Simulation summary

We ran GGA-PBEsol on monoclinic ZrTiNb4N6 (C2) (at 3 gigapascals) and found that its density of states within about 0.4 eV of the Fermi level is 0.399 states/eV per atom.

We ran GGA-PBE on hexagonal Sm8NiZn3 (P6_3mc) (remark: 4f levels left out) and found that its calculated gap between filled and empty bands at the mesh's k-points, which can be wider than the band gap (0 if under 0.1 eV) is 0.00 eV.

When cubic Hf4Co7Ge6 (Im-3m) (-4.5% biaxial strain in (001), no Poisson relaxation) is calculated with GGA-PBE, the density of states within about 0.4 eV of the Fermi level is 0.422 states/eV per atom, the energy relative to the unstrained cell is 84.91 meV/atom and the mean in-plane stress, positive in tension is -23.76 GPa.

We ran MACE-MPA-0 (machine-learned potential) on orthorhombic lithium iron nitride (Ibam) and found that its shear modulus (Hill average) is 56.91 GPa and its Young's modulus (Hill average) is 142.0 GPa.

When Ge2As2Te5 (P3m1) (P3m1 order with 29% unlike pairs) is calculated with MACE-MPA-0 (machine-learned potential) (remark: doubtful: it includes the strain energy of another functional's geometry), the formation energy is -0.07 eV per atom.

When RbNaH2O2 (Pm) (+3% biaxial strain in the (001) plane) is calculated with SevenNet-0 (machine-learned potential), the energy relative to the unstrained cell is 3.737 meV/atom and the mean in-plane stress, positive in tension is 1.107 GPa.

We ran r²SCAN on rhombohedral IGZO (R3m) and found that its hole mass (harmonic mean over directions) is 1.165 m_e.

We ran GFN1-xTB (tight binding) on tetragonal VSi5C6 (P-4m2) (uniaxial [001] strain of +2.25%) and found that its volume is 11.3 Å³ per atom.

When KAlMo2O8 (P-3m1) (at 6 GPa) is calculated with GGA-PBEsol, the lattice constant a is 5.456 Å, the lattice constant c is 6.498 Å, the density is 3.826 g/cm³, the mean distance to the nearest neighbour is 1.831 Å, the shortest distance from Mo to its first shell of neighbours is 1.733 Å and the longest distance from Mo to its first shell of neighbours is 1.764 Å. When KAlMo2O8 (P-3m1) at ambient pressure is measured, a = 5.545, c = 7.07 Å and the density is 3.4 g/cm³ (X-ray density).

When cubic perovskite rubidium lead bromide is calculated with MACE-MPA-0 (machine-learned potential), the volume is 43.1 Å³ per atom.

We ran GGA-PBEsol on pyrite platinum diphosphide ((001) biaxial strain, ε = +1.5%) (remark: doubtful) and found that its hole mass (harmonic mean over directions) is 0.224 m_e.

When Ga3Al3AsP5 (P1) is calculated with PBE+D3+SOC, the hole mass (harmonic mean over directions) is 0.260 m_e.

When monoclinic CoPtPd2Si4 (Pm) is calculated with MACE-MPA-0 (machine-learned potential), the volume is 14.1 Å³ per atom.

When monoclinic VNiI2F (C2/m) is calculated with r²SCAN, the magnetic moment is 0.20 μB per atom.

We ran EAM (force field) on Fe4Ni (Fmmm) and found that its shear modulus (Hill average) is 54.32 GPa and its Young's modulus (Hill average) is 148.1 GPa.

We ran r²SCAN+rVV10 on monoclinic ScYN2 (C2/m) (remark: doubtful) and found that its electron effective mass is 0.23 electron masses.

We ran GGA-PBE on CaF2 (P42/mnm) (+1.2% biaxial strain in the (001) plane) and found that its strain normal to the (001) plane is -0.826 %.

When Fe7Ge4 (P-6m2) is calculated with rev-vdW-DF2, the calculated band gap is 0.00 eV.

When monoclinic Ti3NbO8 (P2/m) ((100) biaxial strain, ε = -3%) is calculated with GGA-PBE, the energy relative to the unstrained cell is 17.09 meV/atom and the mean in-plane stress, positive in tension is -8.600 GPa.

When orthorhombic Ca2MgPdCd (Imm2) is calculated with GGA-PBEsol, the density is 4.340 g/cm³, the mean distance to the nearest neighbour is 2.891 Å, the lattice constant a is 4.478 Å, the lattice constant b is 9.038 Å, the lattice constant c is 6.112 Å and the mean distance from the Cd site to its 3 nearest neighbours is 2.865 Å.

When Nb4AlC3 (P63/mmc) is calculated with r²SCAN, the density of states within about 0.4 eV of the Fermi level is 0.307 states/eV per atom.

When a two-dimensional (2D) nanosheet of PbBi2Te4 is calculated with HSE03, the electron affinity is 4.30 eV.

We ran PET-OMat-S+D3(BJ) (machine-learned potential) on tetragonal barium tetrafluorostannate (P4/nmm) (uniaxial [110] strain of +3%) and found that its volume is 17.5 Å³ per atom.

When a two-dimensional (2D) nanosheet of ordered Hf0.75Zr0.25Se2 is calculated with r²SCAN, the electron affinity is 5.03 eV.